Calculated properties

## ordered In0.5Al0.5Sb in Cm, +0.5% equibiaxial strain in (100)
GGA-PBE results
calculated energy band gap: 0.00 eV

## MnFePt6 in P4/mmm, +1.6% biaxial strain in the (100) plane
GGA-PBEsol results
calculated energy band gap: 0.00 eV

## Ta2WCN2 in Amm2, uniaxial strain ∥ [010]: -3%
GGA-PBE results
calculated energy band gap: 0.00 eV

## Mo2S2SeTe in P3m1, -2% biaxial strain in the (0001) plane
LDA (VWN) results
calculated energy band gap: 0.37 eV

## AlBN2 in P3m1, -1.2% uniaxial strain along [0001]
GGA-PBEsol results
calculated energy band gap: 4.18 eV

## chromium(III) telluride in R-3
HSE results
calculated energy band gap: 0.00 eV

## CuAu-type Ga0.5In0.5P, +2.4% equibiaxial strain in (001)
GGA-PBE results
calculated energy band gap: 0.87 eV
measured: unstrained Ga0.5In0.5P (phase not stated): band gap = 1.8 eV

## zirconium nitride fluoride in F-43m
GW (G0W0@LDA) results
calculated energy band gap: 4.62 eV

## ordered In0.5Ga0.5Se in P4/mmm, +3% equibiaxial strain in (001)
GGA-PBEsol results
calculated energy band gap: 0.00 eV

## ordered Ga0.5Al1.5O3 in R3, +2.4% (0001) biaxial strain, out-of-plane dimension fixed
HSE06@PBE results
calculated energy band gap: 5.64 eV
measured: Ga0.5Al1.5O3 (alloy, R-3c): band gap = 7.88 eV (film, XPS energy-loss onset)

## SiO2 in P6422
HSE06@PBE results
calculated energy band gap: 7.53 eV
measured: SiO2 (amorphous, fused silica): band gap = 9.0 eV (298 K)

## AlCu in P6_3/mmc, using the SnCu cell parameters
rVV10 results
calculated energy band gap: 0.00 eV
measured: unstrained AlCu (body-centered orthorhombic): band gap = 0 eV (metallic, no gap)